- Zr6Ge2N [P-31m], +2% biaxial strain in the (11-20) plane: r2SCAN+SOC computed bandgap 0.00 eV
- Pd₂CuAuZn [Cmcm]: HSE computed bandgap 0.00 eV
- ordered Hf₀.₅Zr₀.₅S₁.₅Se₀.₅ [Cm]: rev-vdW-DF2 computed bandgap 0.66 eV
- C₇H₉NO₂S [P1], biaxially strained by +1.5% in the (100) plane: revM11 computed bandgap 10.46 eV
- K₂InBiI₆ [R3]: HSE12s computed bandgap 1.78 eV
- ordered In₀.₂₅Ga₀.₇₅N [Pmm2]: HSE computed bandgap 2.04 eV [lab value: In0.25Ga0.75N (alloy, P63mc): band gap = 2.55 eV (film, 105 nm, 295 K, optical transmission)]
- C₂₀H₁₆ [P1̄], under an applied pressure of 3 GPa: HSE06+D3 computed bandgap 3.63 eV
- NiCrSb₂ [P6₃/mmc], constrained to the NiWSb₂ lattice: GGA-PBEsol computed bandgap 0.00 eV